First-principles data

compound & symmetry & system & method & remark & result & experiment \\
\hline
Zn$_2$Be$_2$STe$_3$ & Pmm2 & - & DFT-PBEsol & - & electron effective mass 0.31 m_e & - \\
(010)-oriented YCaO$_4$ surface & Cm & thickness t = 7.5 Å & DFT (LDA) & - & EA 5.34 eV & - \\
ScCrO3 & Pnma & - & DFT-HSE06 & not the ground state & lattice parameter a 5.337 Å; cell parameter along the b axis 7.407 Å; c-axis lattice parameter 5.020 Å; theoretical density 4.851 g/cm^3; mean nearest-neighbor separation 1.985 Å; separation of the closest pair of atoms 1.951 Å & a = 5.361, b = 7.385, c = 5.03 Å (1.5 K, neutron powder diffraction, on the paper's own axes) \\
Bi$_2$ScSbSe$_6$ & Cm & freestanding sheet, 1 ML & rVV10 & - & electron effective mass 0.22 m_e & - \\